NiAuSn2 [P-3m1], on the lattice of PtAuSn2 by DFT-PBE → calculated energy gap 0.00 eV
Ni₃Sb [Pm-3m, no. 221] by DFT-PBEsol → softest optical mode frequency at q = 0 (negative if unstable) 166.1 cm-1
Li₂Mn₃NbO₈ [C2/m, no. 12] by rSCAN → magnetization M 0.29 μB per atom
INi₂P [P-6m2, no. 187] by PBE+D2 → calculated energy gap 0.00 eV
AuMgSn [F-43m, no. 216], in the unit cell of MgCuSn by PET-OMAD-S (machine-learned potential) → longitudinal sound speed in the polycrystalline material 4.335 km/s, speed of sound (shear waves, polycrystal) 1.978 km/s, θD^el 247.2 K
LaLuAl2O6 [I-42m], at 3 GPa by SevenNet-0 (machine-learned potential) → softest optical mode frequency at q = 0 (negative if unstable) -135.2 cm-1
CrSi₄V [P2, no. 3] by DFT-PBE → magnetization M 0.00 μB per atom
Sr2MnFeO6 [P4/mmm], -0.8% biaxial strain in the (100) plane by DFT-PBEsol → average volume per atom 10.8 Å³/atom
NbSSe [P63mc] by DFT (LDA) → DOS within ~0.2 eV of EF 0.894 states/eV per atom
HfVTiN3 [P3m1] by DFT-PBE → DOS within ~0.2 eV of EF 0.478 states/eV per atom
alpha-B₂O₃ by DFT (LDA) → average volume per atom 8.5 Å³/atom; vs expt.: volume = 9.05 Å³/atom (diffraction)
cubic MgO₆Sr₂W, at a pressure of 2 GPa by DFT-PBE (remark: doubtful) → me* 1.13 m0
AsMoP [Cmc2₁, no. 36], uniaxial [100] strain of +1.2% by PET-OMAD-S (machine-learned potential) → average volume per atom 15.5 Å³/atom
CSi [R-3m, no. 166] by GFN1-xTB (tight binding) (remark: without LO-TO splitting) → highest-frequency Γ mode without LO–TO splitting 836 cm-1; vs expt.: CSi (3-layer polytype, F-43m): highest zone-centre phonon = 795 cm⁻¹ (Raman)
FScSe₃Zn₂ [P-6m2, no. 187] by DFT-PBE (remark: doubtful: it includes the strain energy of another functional's geometry) → formation enthalpy -1.28 eV per atom
Hf₂O₁₀Zr₃ [C2/m, no. 12] by DFT (LDA) → calculated minimum direct band gap 3.595 eV
MgMn₄O₈ [R-3m, no. 166] by DFT-PBEsol → a-axis lattice constant 5.588 angstrom, unit-cell parameter c 14.89 angstrom, calculated density 4.604 g/cm³, ⟨dNN⟩ 1.922 angstrom
Al₃Ga₂P₅ [I-4m2, no. 119], at a pressure of 6 GPa by DFT-r2SCAN (remark: doubtful) → me* 0.34 m0
Hf3Si3N8 [P-6] by PET-OMat-S (machine-learned potential) (remark: without LO-TO splitting) → highest-frequency Γ mode without LO–TO splitting 937 cm-1
Cd₄STe₇Zn₄ [Cm, no. 8] by MACE-MPA-0+D3(BJ) (machine-learned potential) (remark: without LO-TO splitting) → highest-frequency Γ mode without LO–TO splitting 264 cm-1
wurtzite GaN [P63mc], +0.75% biaxial strain in the (0001) plane by vdW-DF2 → average volume per atom 12.8 Å³/atom; vs expt.: unstrained GaN (P63mc): volume = 11.52 Å³/atom (diffraction)
NiCr2PtO6 [Cmmm] by DFT-r2SCAN → magnetization M 0.62 μB per atom
CdPbSe₂ [R3m, no. 160] by DFT (LDA) → a-axis lattice constant 4.277 angstrom, unit-cell parameter c 24.02 angstrom, calculated density 6.252 g/cm³, ⟨dNN⟩ 2.675 angstrom
Al₄C₅HfTi [R3m, no. 160] by DFT-PBEsol → calculated energy gap 0.00 eV